{"formula": "B1 lead(II) telluride (001)", "case": "13.1 Å film", "xc": "DFT (PBE)", "mean nearest-neighbour (NN) spacing [Å]": 3.080, "slab thickness between the outermost nuclei [Å]": 9.957, "shortest interatomic distance [Å]": 3.062}
{"formula": "1T'-molybdenum ditelluride", "measured": "a = 6.339, b = 3.466, c = 13.844 Å (1T' monoclinic, X-ray diffraction, on the paper's own axes), density 7.67 g/cm³ (β, monoclinic)", "xc": "PBE+D3(BJ)", "lattice constant a [Å]": 6.335, "unit-cell parameter b [Å]": 3.473, "lattice constant c [Å]": 13.24, "calculated density [g/cc]": 8.021, "mean nearest-neighbour (NN) spacing [Å]": 2.729, "conventional unit cell angle β [°]": 93.72}
{"formula": "cubic Li2AuGa (110)", "sg": "F-43m, no. 216", "case": "6.5 Å film", "xc": "DFT (r2SCAN)", "mean nearest-neighbour (NN) spacing [Å]": 2.574, "slab thickness between the outermost nuclei [Å]": 4.673, "shortest interatomic distance [Å]": 2.488}
{"formula": "L10 CuNi (110)", "sg": "P4/mmm, no. 123", "case": "5.2 Å film", "xc": "DFT (PBEsol)", "WF [eV]": 5.00}
{"formula": "CuPt-ordered InGaSb2", "sg": "R3m", "xc": "DFT (PBEsol)", "remark": "doubtful", "near-Fermi-level density of states (DOS, window half-width ≈ 0.2 eV) [states/eV per atom]": 0.039}
{"formula": "monoclinic ZrTa2C3", "sg": "C2/m, no. 12", "case": "scandium atom occupying a zirconium lattice site (ScZr), 25% Sc", "xc": "WC", "near-Fermi-level density of states (DOS, window half-width ≈ 0.4 eV) [states/eV per atom]": 0.269}
{"formula": "orthorhombic TiVCo2Si2", "sg": "Pmn2_1, no. 31", "xc": "DFT (PBE)", "heat of formation [eV per atom]": -0.70}
{"formula": "orthorhombic Ga3NAs2 (100)", "sg": "Imm2, no. 44", "case": "7.6 Å film", "xc": "DFT (r2SCAN)", "E_vac − E_CBM [eV]": 3.98}
{"formula": "TaWO4", "sg": "Cmmm", "xc": "DFT (r2SCAN)", "lattice constant a [Å]": 7.025, "unit-cell parameter b [Å]": 7.062, "lattice constant c [Å]": 2.768}
{"formula": "monoclinic VReSi4", "sg": "C2/m, no. 12", "xc": "DFT (PBEsol)", "lattice constant a [Å]": 8.277, "unit-cell parameter b [Å]": 3.133, "lattice constant c [Å]": 6.299, "calculated density [g/cc]": 7.679, "mean nearest-neighbour (NN) spacing [Å]": 2.523, "conventional unit cell angle β [°]": 112.3}
{"formula": "monoclinic In3Se2S", "sg": "Cm, no. 8", "case": "2D slab, 1 layer", "xc": "PBE+D3(BJ)", "E_vac − E_CBM [eV]": 4.41}
{"formula": "MnPtS4", "case": "2D slab", "xc": "DFT (LDA)", "ionization potential (IP) [eV]": 6.37}
{"formula": "tetragonal BaAg2O2", "sg": "I4_1/amd, no. 141", "case": "neutral barium vacancy defect (VBa), 30-atom cell, from the pure elements", "xc": "r2SCAN+rVV10", "E_f [eV]": 7.24}
{"formula": "triclinic Zn6S5Se", "sg": "P1, no. 1", "case": "neutral sulfur vacancy defect (VS) (site 4 of 5), 24-atom cell", "xc": "PBE0@PBE", "calculated largest energy gap near the Fermi level [eV]": 2.926, "calculated energy gap between occupied and unoccupied states [eV]": 2.926}
{"formula": "orthorhombic PdAu2 (001)", "sg": "Cmcm, no. 63", "case": "6.2 Å film", "xc": "EAM (force field)", "E_surf [J/m²]": 1.20}
{"formula": "orthorhombic Fe3Co (010)", "sg": "Immm, no. 71", "case": "5.9 Å film", "xc": "EAM (force field)", "E_surf [J/m²]": 1.61}
{"formula": "Mg2Ag5", "sg": "Immm", "case": "Au substituting for Mg, 10% Au", "xc": "DFT (PBEsol)", "lattice constant a [Å]": 2.976, "unit-cell parameter b [Å]": 3.982, "lattice constant c [Å]": 20.40, "average nearest-neighbor distance at the 12-coordinate dopant site [Å]": 2.901, "relative change in volume per atom [%]": -0.840}
{"formula": "WSiC2", "sg": "R3m", "xc": "DFT (r2SCAN)", "lattice constant a [Å]": 3.100, "lattice constant c [Å]": 16.78}
{"formula": "NbPt2", "sg": "Immm", "case": "(010) surface, 8.0 Å film", "xc": "DFT (PBEsol)", "near-Fermi-level density of states (DOS, window half-width ≈ 0.2 eV) [states/eV per atom]": 0.766}
{"formula": "Bi3AsSe6", "sg": "Cm", "case": "sheet, 2 layers", "xc": "PBE+D3(BJ)", "mean nearest-neighbour (NN) spacing [Å]": 2.785, "thickness t measured between outermost atomic centres [Å]": 16.43, "average interlayer spacing [Å]": 9.466}
{"formula": "orthorhombic ZrTi3S6O2", "sg": "Amm2, no. 38", "xc": "DFT (PBEsol)", "heat of formation [eV per atom]": -1.68}
{"formula": "Mo2SSe3", "sg": "P-1", "case": "neutral Se vacancy (site 3 of 3), 24-atom cell, from the pure elements", "xc": "MACE-MPA-0 (machine-learned potential)", "remark": "doubtful: it includes the strain energy of another functional's geometry", "E_f [eV]": 2.29}
{"formula": "monoclinic ordered Hf0.5Zr0.5O2", "sg": "Pc, no. 7", "xc": "HSE06@PBE", "calculated largest energy gap near the Fermi level [eV]": 5.972, "calculated energy gap between occupied and unoccupied states [eV]": 5.972}
{"formula": "Sn4As3", "sg": "R-3m", "case": "neutral As vacancy (site 1 of 2), 28-atom cell, Sn-rich", "xc": "DFT (PBEsol)", "E_f [eV]": 0.97}
{"formula": "6R-calcium disilicide", "sg": "R-3m, no. 166", "xc": "r2SCAN+D4", "near-Fermi-level density of states (DOS, window half-width ≈ 0.4 eV) [states/eV per atom]": 0.151}
{"formula": "cubic Co3NiSi8", "sg": "Pm-3m, no. 221", "case": "arsenic atom occupying a silicon lattice site (AsSi), 12.5% As", "xc": "DFT (LDA)", "near-Fermi-level density of states (DOS, window half-width ≈ 0.4 eV) [states/eV per atom]": 0.255}
{"formula": "A15 niobium-germanium", "sg": "Pm-3n, no. 223", "xc": "DFT (PBE)", "remark": "doubtful: the average over energy may be far from the value at the Fermi level itself, and can even change the other way", "near-Fermi-level density of states (DOS, window half-width ≈ 0.4 eV) [states/eV per atom]": 1.045}
{"formula": "trigonal MoRu2Ir2Al4", "sg": "P3m1, no. 156", "case": "neutral aluminum vacancy defect (VAl) (next to 6 Al and 4 Ir), 36-atom cell", "xc": "DFT (r2SCAN)", "remark": "doubtful: a label or description may not fit the structure that was computed", "near-Fermi-level density of states (DOS, window half-width ≈ 0.4 eV) [states/eV per atom]": 0.619}
{"formula": "gadolinium mononitride", "case": "slab model of the (001) surface, about 10 Å thick", "xc": "DFT (PBE)", "net magnetization [μ_B/atom]": 3.50}
{"formula": "WC-type niobium mononitride", "case": "under +0.75% of biaxial strain in the (0001) plane", "xc": "DFT (PBEsol)", "near-Fermi-level density of states (DOS, window half-width ≈ 0.4 eV) [states/eV per atom]": 0.139}
{"formula": "LaAgZnAs2", "sg": "P3m1", "case": "Au substituting for Ag, 1 in 6", "xc": "BLYP+D3", "remark": "doubtful: it includes the strain energy of another functional's geometry", "substitution energy [eV]": 0.30}
{"formula": "rhombohedral La3Pd2", "sg": "R-3, no. 148", "xc": "SevenNet-l3i5 (machine-learned potential)", "K0 [GPa]": 44}